Computed values

CuBe2GaSe4 in I-42m by r2SCAN+rVV10 → enthalpy of formation -0.73 eV per atom
RbPO3 in Pnma by HSE06+D3 → enthalpy of formation -2.41 eV per atom; vs measured: RbPO3 (P21/c): formation enthalpy = -1237 kJ/mol (298.15 K, National Bureau of Standards evaluation of decomposition pressures)
Sr2Hf7O16 in R-3 by DFT (r2SCAN) → enthalpy of formation -3.74 eV per atom
Ba2GdCu3O6 in P4/mmm by r2SCAN+U → enthalpy of formation -2.17 eV per atom
Mg2Si in Fm-3m by HSEsol → enthalpy of formation -0.19 eV per atom; vs measured: formation enthalpy = -67 kJ/mol
SrCaCd in P4/nmm by r2SCAN+rVV10 → enthalpy of formation -0.24 eV per atom
V3Mo5 in P4/mmm by DFT (r2SCAN) → enthalpy of formation -0.13 eV per atom
Bi3AsSe3 in R3m by DFT (r2SCAN) → enthalpy of formation -0.29 eV per atom
BaAgTeF in P4/nmm by r2SCAN+rVV10 → enthalpy of formation -2.21 eV per atom
Zr2ZnN in P63/mmc by DFT (r2SCAN) → enthalpy of formation -1.07 eV per atom
VBO4 in P2_1, no spin by DFT (r2SCAN) → enthalpy of formation -2.49 eV per atom
BeZnSi2P4 in I-42m by hybrid DFT (HSE06) → enthalpy of formation -0.39 eV per atom
antiperovskite La3AlN by DFT (r2SCAN) → enthalpy of formation -0.88 eV per atom
Er5HgTl3 in P6_3/mcm by DFT (r2SCAN) → enthalpy of formation -0.49 eV per atom
PdAuSe4 in P2/m by DFT (r2SCAN) → enthalpy of formation -0.20 eV per atom
ZrTeS in P-3m1 by rev-vdW-DF2 → enthalpy of formation -1.24 eV per atom